Formula	Space group	System	Functional	Remark	Magnetic moment [μB/atom]	experimental value
inverse Heusler Fe2CoSi	F-43m	-	r2SCAN	-	1.31	saturation moment per atom = 1.22 μB (polycrystal, 5 K, SQUID magnetometry at 5 T)
Ti2CrIr2NiAl2	P-4m2	in the unit cell of Ti2CrIr2NiGa2	PBEsol	-	0.13	-
Mn3CoGa4	P4/mmm	+2% (110) biaxial strain	r2SCAN	-	1.02	-
chromium(III) oxychloride (CrOCl)	-	ultrathin sheet, uniaxial strain of +1% in the sheet plane, transverse to the shortest primitive vector, no Poisson relaxation	LAK	-	1.00	-
SmScP2	R-3m	-	r2SCAN	-	1.28	-
HfFe5	F-43m	-	WC	-	1.62	-
Mn2PtPdNi2	P4/mmm	under 6 GPa pressure	PBEsol+SOC	-	1.45	-
Co3GeSi	Cmcm	-2.4% (001) biaxial strain	PBEsol	-	0.25	-
CoFe7B4	Amm2	under 6 GPa pressure	PBEsol	-	0.97	-
U2TlSe6	Immm	+2.4% (001) biaxial strain	LDA	doubtful: the k-mesh, or the interpolation on it, may be too coarse	0.39	-
VP2O6F2	P-3	-	r2SCAN+SOC	-	0.09	-
Co2AlSn	I4/mmm	-	PBEsol	-	0.30	-
RaCr2Bi2	I4/mmm	-1% (110) biaxial strain	EV93	-	0.00	-
Mn3Sn2S2	R-3m	-	PBEsol	-	0.71	-
La3TiAl2O9	P-3m1	at 6 GPa	HSE06	-	0.07	-
TiMnCo4Si2	P4/nmm	-	r2SCAN	-	0.88	-
D019 Ni3In	-	-	MS-B86bl	-	0.21	-
Sr4Ti4O11	Amm2	-	HSE06	-	0.09	-
Mn4FeAl2O	P-3m1	-	PBEsol	doubtful	0.97	-
FrCrS2	R-3m	spins up-up-down-down	r2SCANh	-	0.00	-
GaCoF6	R-3	-	MS0	-	0.50	-
Mg2NiGaO6	R3	+1% biaxial strain in the (0001) plane, other dimensions held	PBEsol	-	0.10	-
Mn3Ir	I4/mmm	+1.2% biaxial strain in the (001) plane	PBEsol	-	0.37	-
Mn3FeV2Al2	Fmmm	-	AM05	doubtful	0.36	-
TiMn2Se6	P-3m1	under 2 GPa pressure	rev-vdW-DF2	-	0.59	-
FePtF6	R-3	-	SCAN	-	0.50	-
V2MoO6	P-31m	-	vdW-DF2	-	0.44	-
IrMn	P4/mmm	-	r2SCAN+SOC	-	0.00	-
Cd5NiO6	P31m	-	TASK	-	0.18	-
PdCoAu6	I4/mmm	-	r2SCAN	-	0.26	-
ordered MgMnS1.5Se0.5	R3m	in the unit cell of Mg2Cd2S3Se	TASK	-	1.25	-
LaCuSb2O7Cl	P4/mmm	-	PBEsol	-	0.09	-